We ran LDA on Sc2TaNbO8 in P2 (1 + 1 superlattice) and found that its mass density is 6.111 g/cm3, its a is 4.758 Å, its unit-cell edge length b is 5.592 Å, its c lattice constant is 5.023 Å, its interaxial angle β in the conventional cell is 91.25 deg and its average distance between Ta and its 6 nearest neighbours is 1.983 Å. When a nanosheet of Bi2Te3 (dibismuth tritelluride) (two layers, turned 180°, Te over Te) is calculated with HSE, the computed E_gap is 1.2 eV. We ran GGA-PBE on delta-titanium(III) nitride and found that its N(E) within ~0.4 eV of E_F is 0.423 states/eV per atom. We ran optB86b-vdW on a nanosheet of NbOS (two layers, turned 180°, O over S) (remark: doubtful) and found that its work function Φ is 6.1 eV. We ran GGA-PBEsol on LaThZn4 in Pmma (2 + 2 superlattice) and found that its N(E) within ~0.4 eV of E_F is 0.857 states/eV per atom. We ran LDA on a nanosheet of Bi2Se3 (dibismuth triselenide) (two layers, parallel, Se over Se) and found that its ionisation energy is 5.7 eV. We ran GGA-PBEsol on orthorhombic PdZrSi2 in Pmn2_1 and found that its N(E) within ~0.4 eV of E_F is 0.320 states/eV per atom. When cubic molybdic anhydride is calculated with GGA-PBE (remark: doubtful), the N(E) within ~0.4 eV of E_F is 0.201 states/eV per atom. When a nanosheet of BiSbSeTe2 (two layers, parallel, Te over Se) is calculated with PBE+D3(BJ) (remark: doubtful), the electron affinity (EA) is 4.4 eV. When rhombohedral PdBrCl in R3m (1 + 1 superlattice) is calculated with LDA, the atomic volume is 21 Å³/atom. We ran GGA-PBEsol on rhombohedral Ga2InScO6 in R3 (2 + 2 superlattice) and found that its computed E_gap is 2.7 eV. When orthorhombic NiPtCo in Imm2 is calculated with GGA-PBEsol, the formation energy per atom is -0.1 eV atom⁻¹. When monoclinic Re4Nb2TiTa in P2_1/m (2 + 2 superlattice) is calculated with GGA-PBEsol, the N(E) within ~0.4 eV of E_F is 0.565 states/eV per atom. When a nanosheet of PtTe2 (platinum ditelluride) is calculated with r²SCAN, the ionisation energy is 4.9 eV. We ran GGA-PBE on Zr2Ti2NbWN6 in P3m1 (1 + 1 superlattice) and found that its computed E_gap is 0.0 eV. When trigonal AuAg in P3m1 (2 + 2 superlattice) is calculated with GGA-PBEsol, the atomic volume is 17 Å³/atom. Measurements on SnCuCe (P63/mmc) find a saturation moment per atom of 0.3333 μB (in a saturating field, 5 K, VSM magnetisation at 80 kOe). When hexagonal SnCuCe in P6_3/mmc is calculated with r²SCAN, the net spin moment is 0.3 μ_B/atom. When ZrTiGe2 in Pmn21 is calculated with PW91, the atomic volume is 18 Å³/atom. We ran HSE on a sheet of MoTe2 (two layers, turned 180°, Te over a hollow) and found that its computed E_g (direct) is 1.589 eV. We ran GGA-PBEsol on orthorhombic ZnCd2Pt in Pmm2 and found that its N(E) within ~0.4 eV of E_F is 0.342 states/eV per atom. When tetragonal Bi4O4TeS in P4/mmm (1 + 1 superlattice) is calculated with PBE+D3, the N(E) within ~0.4 eV of E_F is 0.050 states/eV per atom. We ran PET-MAD-S 1.6+D3(BJ) (machine-learned potential) on a nanosheet of GaInSSe (two layers, turned 180°, S over Se) and found that its interlayer binding energy of the bilayer is 0.161 J m⁻². When tetragonal BiBa4Sb in I4mm (1 + 1 superlattice) is calculated with PET-OMAD-S (machine-learned potential), the Debye temperature Θ_D from the average sound velocity is 147.5 K. We ran PET-MAD-S 1.6 (machine-learned potential) on monoclinic Ta2Zr2Si3Ge in Pm and found that its K_0 is 142 GPa.